compound, symmetry, method, cell parameter a [Å], unit cell dimension c [Å], density [g/cm³], ⟨dNN⟩ [Å], average distance d_avg from Co to the 9 nearest atoms [Å], measured
U2Co2Sn, P4/mbm, GGA-PBEsol, 7.223, 3.345, 13.56, 2.672, 2.739, a = 7.208 Å (X-ray diffraction)